ordered W0.5Mo0.5O3, ultrathin sheet
functional: DFT-PBE
theoretical min. direct gap: 2.243 eV

SnPtSe4, ultrathin sheet, both in-plane lattice constants changed by +2%
functional: DFT-PBEsol
theoretical min. direct gap: 1.275 eV

NiFe in Fmmm, +1% uniaxial strain along [100]
functional: DFT-PBEsol
mean atomic volume: 10.8 Å^3/atom
lab value: unstrained NiFe (P4/mmm): volume = 11.49 Å³/atom (diffraction)

zinc blende BP in No. 216
functional: PBEsol+D3
Poisson's ratio (Voigt–Reuss–Hill average): 0.131
theoretical Vickers hardness (Hv, empirical model): 24.06 GPa
longitudinal sound velocity vl (polycrystalline): 11.20 km s⁻¹
transverse acoustic velocity vT in polycrystalline form: 7.303 km s⁻¹
θD from elastic constants: 1053 K
lab value: Poisson's ratio = 0.19, Knoop hardness = 3200 kgf/mm², or 31.38 GPa (cubic, 298 K), Debye temperature = 985 K